Q: What does SCAN give for ScH2F (P4/mmm)?
A: The hole mass (harmonic mean over directions) is 0.676 m_e.

Q: What does PBE give for Al2PAs (Cm) (-0.8% biaxial strain in the (001) plane)?
A: The hole mass (harmonic mean over directions) is 0.298 m_e, the energy relative to the unstrained cell is 1.547 meV/atom and the mean in-plane stress, positive in tension is -1.373 GPa.

Task: estimate the LDA result for orthorhombic Ti2N2O (Cmc2_1) (remark: doubtful).
Answer: hole mass (harmonic mean over directions) 1.693 m_e

Q: What does LAK give for Rb2CsScF6 (I4/m) (-1.2% biaxial strain in the (110) plane) (remark: doubtful)?
A: The hole mass (harmonic mean over directions) is 3.472 m_e.

Task: estimate the vdW-DF-cx result for w-boron nitride (P6_3mc) (+0.8% (11-20) biaxial strain).
Answer: hole mass (harmonic mean over directions) 0.694 m_e, energy relative to the unstrained cell 2.490 meV/atom and mean in-plane stress, positive in tension 8.201 GPa

Q: What does PW91 give for monoclinic Au2BiAsO8 (C2) (+3% axial strain in the [100] direction) (remark: doubtful)?
A: The hole mass (harmonic mean over directions) is 4.465 m_e.

Q: What does r²SCAN give for tetragonal Sr2HfSnO6 (P4/mcc) (remark: doubtful)?
A: The hole mass (harmonic mean over directions) is 1.903 m_e.

Task: estimate the PBE+D3(BJ) result for tetragonal SrO (strontium oxide) (P4/nmm) (remark: doubtful).
Answer: hole mass (harmonic mean over directions) 1.465 m_e

Q: What does PBE give for a 2D form of ordered Zr0.5Ti0.5SnS4 (biaxial strain ε_∥ = +3%) (remark: doubtful)?
A: The hole mass (harmonic mean over directions) is 1.945 m_e.

Task: estimate the LDA result for trigonal Mg2ZnO3 (P3m1) ((0001) biaxial strain, ε_∥ = +1.6%, ε_⊥ = 0).
Answer: hole mass (harmonic mean over directions) 1.047 m_e, energy relative to the unstrained cell 5.573 meV/atom and mean in-plane stress, positive in tension 5.032 GPa

Q: What does r2SCAN+rVV10 give for rhombohedral HfSi2N4 (R3m) (remark: doubtful)?
A: The hole mass (harmonic mean over directions) is 0.848 m_e.

Task: estimate the PBEsol+D3 result for monoclinic ordered Mg0.5Zn0.5Cl2 (C2/m) (-1.6% (100) biaxial strain) (remark: doubtful).
Answer: hole mass (harmonic mean over directions) 1.226 m_e

Q: What does LDA (VWN) give for orthorhombic LiAlBr4 (lithium tetrabromoaluminate) (Cmmm)?
A: The hole mass (harmonic mean over directions) is 1.035 m_e.

Q: What does PBEsol give for trigonal ordered Mg0.5Zn0.5S0.5Se0.5 (P3m1) (+1.2% (0001) biaxial strain)?
A: The hole mass (harmonic mean over directions) is 0.346 m_e, the energy relative to the unstrained cell is 1.990 meV/atom and the mean in-plane stress, positive in tension is 1.247 GPa.

Task: estimate the PBEsol result for rhombohedral Sc2AlN3 (R3) (in the Ga2AlN3 lattice).
Answer: hole mass (harmonic mean over directions) 1.891 m_e

Q: What does PBEsol give for Sr2ZrTiO6 (Pmm2) (at 6 GPa) (remark: doubtful)?
A: The hole mass (harmonic mean over directions) is 1.349 m_e.

Task: estimate the PBE result for tetragonal In2Ga2Al3P7 (I-4m2).
Answer: hole mass (harmonic mean over directions) 0.246 m_e

Task: estimate the RPBE result for cubic perovskite PbSnO3 (Pm-3m) (remark: doubtful).
Answer: hole mass (harmonic mean over directions) 1.476 m_e

Task: estimate the PBEsol result for monoclinic HfSnPt2S8 (C2/m).
Answer: hole mass (harmonic mean over directions) 0.890 m_e

Task: estimate the PBEsol result for orthorhombic MgSn2O5 (Cmcm) (+2% [010] uniaxial strain, lateral dimensions fixed) (remark: doubtful).
Answer: hole mass (harmonic mean over directions) 1.428 m_e

Task: estimate the PBEsol result for orthorhombic WSnO4 (-2.4% (010) biaxial strain).
Answer: hole mass (harmonic mean over directions) 0.857 m_e, energy relative to the unstrained cell 10.13 meV/atom and mean in-plane stress, positive in tension -4.945 GPa

Task: estimate the PBEsol result for cubic ordered BaZr0.5Ti0.5O3 (Fm-3m) (+1% axial strain in the [110] direction) (remark: doubtful).
Answer: hole mass (harmonic mean over directions) 1.214 m_e

Task: estimate the mBJ result for rhombohedral ScZnAlO4 (R3m) (remark: doubtful).
Answer: hole mass (harmonic mean over directions) 1.624 m_e

Task: estimate the PBE result for monoclinic Sn3Si2GeO12 (P2) (remark: doubtful).
Answer: hole mass (harmonic mean over directions) 5.196 m_e

Task: estimate the PBE result for chrysoberyl (beryllium aluminate).
Answer: hole mass (harmonic mean over directions) 1.135 m_e

Task: estimate the PBE result for tetragonal LaLuAl2O6 (I-42m) (under an applied pressure of 1.5 GPa).
Answer: hole mass (harmonic mean over directions) 1.096 m_e

Task: estimate the r2SCAN+rVV10 result for trigonal ordered AlSe0.75S0.25 (P3m1) ((0001) biaxial strain, ε_∥ = +2.4%, ε_⊥ = 0).
Answer: hole mass (harmonic mean over directions) 0.565 m_e

Q: What does PBE+D3(BJ) give for monoclinic NiPS3 (nickel phosphorus trisulfide) (C2/m)?
A: The hole mass (harmonic mean over directions) is 0.755 m_e and the largest spin moment on one atom is 1.079 μB.
Experiment gives it an ordered moment of 1.05 μB (for Ni, by neutron diffraction).

Q: What does PBEsol give for trigonal ordered MgS0.5Te0.5 (P3m1)?
A: The hole mass (harmonic mean over directions) is 0.478 m_e.

Q: What does PBE+D3(BJ) give for trigonal ordered W0.5Mo0.5S1.5Te0.5 (P3m1) (-3% (0001) biaxial strain) (remark: doubtful)?
A: The hole mass (harmonic mean over directions) is 1.261 m_e.

Q: What does PBEsol+D3 give for rutile MgF2 (P42/mnm)?
A: The hole mass (harmonic mean over directions) is 2.913 m_e.

Task: estimate the PBE result for orthorhombic Pb2ZrSnO6 (Pmm2) (+0.5% (001) biaxial strain).
Answer: hole mass (harmonic mean over directions) 0.685 m_e, energy relative to the unstrained cell 0.459 meV/atom and mean in-plane stress, positive in tension 1.104 GPa